LDA run on monoclinic RbSO2H (No. 12), F atom occupying an O lattice site (F_O) (site 2 of 3), 1 out of 16 finished: calculated widest gap near the Fermi level = 2.146 eV, calculated gap between filled and empty levels = 0.408 eV
HISS run on monoclinic MgZn6S3Te4 (No. 8), As atom occupying a Te lattice site (As_Te) (site 3 of 4), 1 out of 12 finished: calculated widest gap near the Fermi level = 1.995 eV, largest spin moment on one atom = 0.161 μB
DD-RSH-CAM run on monoclinic Mg2Cd3S2Se3 (No. 8) finished: calculated widest gap near the Fermi level = 2.596 eV, calculated gap between filled and empty levels = 2.596 eV
HSE06 run on tetragonal LaAlO3 (No. 140), Ba atom occupying a La lattice site (Ba_La), 25% Ba substitution finished: calculated widest gap near the Fermi level = 5.165 eV, calculated gap between filled and empty levels = 0.000 eV; vs experiment: undoped LaAlO3 (rhombohedral perovskite, R-3c): band gap 5.5 eV (single crystal, 300 K, VUV optical absorption)
HSE06+D3(BJ) run on AuHS (Aem2), neutral Au vacancy, 48-atom cell finished: calculated widest gap near the Fermi level = 2.644 eV, calculated gap between filled and empty levels = 0.000 eV
PBEsol0 run on monoclinic SnGe3S2Se2 (No. 8) finished: calculated widest gap near the Fermi level = 1.928 eV, calculated gap between filled and empty levels = 1.928 eV
HSE06 run on rhombohedral Ba2LaTaO6 (No. 148) finished: calculated widest gap near the Fermi level = 5.146 eV, calculated gap between filled and empty levels = 5.146 eV
HSE06 run on Zn5S2Te3 (I-4m2) finished: calculated widest gap near the Fermi level = 2.128 eV, calculated gap between filled and empty levels = 2.128 eV
HSE06+D3(BJ) run on orthorhombic AuAlS2 (No. 72), Hg atom occupying an Al lattice site (Hg_Al), 1 out of 8 finished: calculated widest gap near the Fermi level = 1.947 eV, calculated gap between filled and empty levels = 0.000 eV
HSE06 run on rock-salt MgSe (Fm-3m), In substituting for Mg, 1 in 27 finished: calculated widest gap near the Fermi level = 1.826 eV, calculated gap between filled and empty levels = 0.000 eV; vs experiment: undoped MgSe (zinc blende, F-43m): band gap 4.05 eV (300 K)
r2SCAN run on orthorhombic ZnGaNO (No. 29), Ti atom occupying a Ga lattice site (Ti_Ga), 1 out of 8 finished: calculated widest gap near the Fermi level = 1.999 eV, calculated gap between filled and empty levels = 0.000 eV
CAM-B3LYP run on hexagonal ZrSe2 (No. 186), S atom occupying a Se lattice site (S_Se) (site 2 of 2), 1 out of 16 finished: calculated widest gap near the Fermi level = 3.738 eV, calculated gap between filled and empty levels = 3.738 eV; vs experiment: undoped ZrSe2 (P-3m1): band gap 1.2 eV
CAM-B3LYP run on NaIBr3 (P-1) finished: calculated widest gap near the Fermi level = 5.420 eV, calculated gap between filled and empty levels = 5.420 eV
PBEsol run on cubic Gd2O3 (No. 206), Er atom occupying a Gd lattice site (Er_Gd) (site 2 of 2), 1 out of 16 finished: calculated widest gap near the Fermi level = 1.493 eV, calculated gap between filled and empty levels = 0.727 eV; vs experiment: undoped Gd2O3 (bixbyite, Ia-3): band gap 5.3 eV
TASK run on spinel CdIn2O4 (Fd-3m), Co substituting for In, 1 in 8 finished: calculated widest gap near the Fermi level = 1.533 eV, calculated gap between filled and empty levels = 1.533 eV
RS-DDH run on orthorhombic Mg2Zn5O7 (No. 44), Cu atom occupying a Zn lattice site (Cu_Zn) (site 1 of 3), 1 out of 10 finished: calculated widest gap near the Fermi level = 3.641 eV, calculated gap between filled and empty levels = 3.641 eV, net spin moment of the cell = 1 μB, largest spin moment on one atom = 0.767 μB
TASK run on tetragonal K3H2F (No. 139) finished: calculated widest gap near the Fermi level = 6.715 eV, calculated gap between filled and empty levels = 6.715 eV
mBJ run on chalcopyrite-type CuPN2 finished: calculated widest gap near the Fermi level = 2.375 eV, calculated gap between filled and empty levels = 2.375 eV
rev-vdW-DF2 run on akimotoite (MgSiO3) (No. 148), Ca atom occupying a Mg lattice site (Ca_Mg), 1 out of 8 finished: calculated widest gap near the Fermi level = 6.034 eV, calculated gap between filled and empty levels = 6.034 eV; vs experiment: undoped MgSiO3 (enstatite, Pbca): band gap 8.8 eV (300 K, normal-incidence specular reflectance)
DD-RSH-CAM run on monoclinic As2Se3 (No. 12) finished: calculated widest gap near the Fermi level = 0.905 eV, calculated gap between filled and empty levels = 0.905 eV; vs experiment: As2Se3 (amorphous): optical gap 1.75 eV (approximate)
HSE06 run on cubic Ca3SbBr3 (No. 221), neutral Br-site vacancy (V_Br), calculated in a cell of 28 atoms finished: calculated widest gap near the Fermi level = 1.446 eV, calculated gap between filled and empty levels = 0.815 eV, net spin moment of the cell = 1 μB, largest spin moment on one atom = 0.042 μB
HSE06 run on rock-salt ZnO (No. 225), Br atom occupying an O lattice site (Br_O), 1 out of 16 finished: calculated widest gap near the Fermi level = 2.084 eV, calculated gap between filled and empty levels = 0.000 eV; vs experiment: undoped ZnO (wurtzite, P63mc): band gap 3.2 eV
PBEsol run on tetragonal ZnCN2 (No. 122), Ga atom occupying a Zn lattice site (Ga_Zn), 1 out of 12 finished: calculated widest gap near the Fermi level = 2.272 eV, calculated gap between filled and empty levels = 0.393 eV; vs experiment: undoped ZnCN2 (I-42d): band gap 4.32 eV (indirect gap)
HSE06 run on orthorhombic MgScGaS4 (No. 74), P atom occupying a S lattice site (P_S) (next to 1 Ga, 1 Mg and 2 Sc), 1 out of 16 finished: calculated widest gap near the Fermi level = 0.805 eV, calculated gap between filled and empty levels = 0.805 eV, net spin moment of the cell = 1 μB, largest spin moment on one atom = 0.429 μB
HSE06 run on post-perovskite MgGeO3, Co atom occupying a Mg lattice site (Co_Mg), 1 out of 6 finished: calculated widest gap near the Fermi level = 4.024 eV, calculated gap between filled and empty levels = 4.024 eV, net spin moment of the cell = 3 μB, largest spin moment on one atom = 2.659 μB; vs experiment: undoped MgGeO3 (Pbca): optical gap 5.68 eV (polycrystal, 295 K, diffuse reflectance)
HSE06 run on monoclinic MnPdO4 (No. 14), neutral Pd-site vacancy (V_Pd), calculated in a cell of 36 atoms (remark: doubtful: a hybrid seldom loses a moment, so this one has probably kept a false state from its start) finished: calculated widest gap near the Fermi level = 1.061 eV, calculated gap between filled and empty levels = 1.061 eV, net spin moment of the cell = 0.000 μB, largest spin moment on one atom = 2.868 μB
PBEsol run on Mg4Zn3O7 (Imm2) finished: calculated widest gap near the Fermi level = 2.241 eV, calculated gap between filled and empty levels = 2.241 eV
HSE06 run on delafossite AgAlO2 (No. 166) finished: calculated widest gap near the Fermi level = 2.803 eV, calculated gap between filled and empty levels = 2.803 eV; vs experiment: band gap 3.2 eV (3-layer polytype, powder, diffuse reflectance)
HSE06 run on trigonal GaAl5P6 (No. 157), Zn atom occupying an Al lattice site (Zn_Al) (site 1 of 2), 1 out of 15 finished: calculated widest gap near the Fermi level = 2.310 eV, calculated gap between filled and empty levels = 0.000 eV
r2SCAN run on SrCaS2O8 (P-3m1), F substituting for O (1-fold site), 1 in 24 finished: calculated widest gap near the Fermi level = 2.847 eV, calculated gap between filled and empty levels = 1.732 eV
r2SCAN+rVV10 run on hexagonal RbAlPH (No. 186), Si atom occupying a P lattice site (Si_P), 1 out of 18 finished: calculated widest gap near the Fermi level = 1.100 eV, calculated gap between filled and empty levels = 1.100 eV
r2SCAN+D3(BJ) run on orthorhombic ordered InP0.25As0.75 (No. 17), Te atom occupying an As lattice site (Te_As) (site 3 of 3), 1 out of 12 finished: calculated widest gap near the Fermi level = 0.223 eV, calculated gap between filled and empty levels = 0.000 eV